Computed values

Task: estimate the optB88-vdW result for alpha-cristobalite-type carbon dioxide (under 9 GPa pressure).
Answer: volume 7.2 Å³ per atom
Experiment gives CO2 (Pa-3) at ambient pressure a volume of 14.82 Å³/atom (150 K, diffraction).

Task: estimate the LDA result for GaAlAsSb in P3m1 (-1.6% biaxial strain in the (0001) plane).
Answer: volume 24.4 Å³ per atom